Simulation summary

1. CaLaB12 (space group P4/mmm): r2SCAN ΔE_f -0.55 eV atom⁻¹
2. TaMnRuPt (space group Pmmm): r2SCAN incompressibility 229 GPa
3. Gd₂MoO₆ (space group I4₁/acd): r2SCAN V_zz(Gd) 9.78 ×10²¹ V/m², asymmetry parameter of the electric field gradient at Gd 0.52, magnitude of e²qQ/h at the Gd site 300 MHz, position of the highest-frequency peak in the gadolinium NQR spectrum 157 MHz, V_zz(Mo) -11.8 ×10²¹ V/m², asymmetry parameter of the electric field gradient at Mo 0.00
4. La₄NiGa₃ (space group Pmm2): r2SCAN L* (CIELAB colour) 80, CIELAB a* (+ red, − green) -2, CIELAB b* (+ yellow, − blue) 2, C* value in CIELAB color space 3
5. Na₂Zn₃(SeO₃)₄·2H₂O (space group C2/c): r2SCAN+rVV10 V_zz(Na) 0.75 ×10²¹ V/m², asymmetry parameter of the electric field gradient at Na 0.32, magnitude of e²qQ/h at the Na site 1.90 MHz, position of the highest-frequency peak in the sodium NQR spectrum 0.964 MHz
6. NaGdTeS (space group R3m): HSE06 theoretical band gap E_g 1.90 eV
7. La₂SeF₄ (space group P4₂/mnm): r2SCAN Pugh's ductility index (B/G) 2.60, longitudinal acoustic velocity 4.84 km/s, transverse sound velocity 2.44 km/s, average sound velocity 2.74 km/s, characteristic Debye temperature Θ 319 K, κ_L,min 0.83 W m⁻¹ K⁻¹
8. CsRbB₂Br₈ (space group P3̄): r2SCAN+rVV10 number of electrons in occupied 5p states per Cs atom 6.0, centre of gravity of the occupied Cs 5p states with respect to the top of the valence band -6.54 eV, number of electrons in occupied 4p states per Rb atom 6.0, centre of gravity of the occupied Rb 4p states with respect to the top of the valence band -9.32 eV, number of electrons in occupied 2p states per B atom 2.2, number of electrons in occupied 4p states per Br atom 5.3
9. AgAlSe2 (space group P3m1): HSE06 theoretical band gap E_g 1.85 eV; vs experimental value: AgAlSe2 (I-42d): band gap 2.55 eV
10. CsPaMoO₆ (space group Imma): r2SCAN effective mass of holes in the b direction 2.0 m_e, m_h* along a 4.1 m_e, m*_h,∥c 4.7 m_e
11. ZnMnCr2F8 (space group C2/m): r2SCAN+U number of electrons in occupied 3d states per Zn atom 10, centre of gravity of the occupied Zn 3d states with respect to the top of the valence band -6.49 eV, number of electrons in occupied 3d states per Mn atom 5.1, centre of gravity of the occupied Mn 3d states with respect to the top of the valence band -3.65 eV, number of electrons in occupied 3d states per Cr atom 4.3, centre of gravity of the occupied Cr 3d states with respect to the top of the valence band -1.59 eV
12. Sr₃VN₃ (space group P6₃/m): r2SCAN E(VB) − E(VB−1) 0.00 eV
13. La₂TiIr₃Ge₄ (space group P4̄m2): r2SCAN resistivity–mean free path product along the worst axis 30.6 ×10⁻¹⁶ Ω m²
14. Ba2Zn3Sb2O2 (space group I4/mmm): r2SCAN Pugh's ductility index (B/G) 2.04, longitudinal acoustic velocity 3.92 km/s, transverse sound velocity 2.13 km/s, average sound velocity 2.38 km/s, characteristic Debye temperature Θ 255 K, κ_L,min 0.59 W m⁻¹ K⁻¹
15. Ba₃Zn₉Ga₂ (space group Immm): r2SCAN DOS at the Fermi level 0.61 per eV per atom
16. Co₃Sn₅Ge (space group C2/m): r2SCAN total spin moment M_spin with spin–orbit coupling (SOC) 1.87 μB per formula unit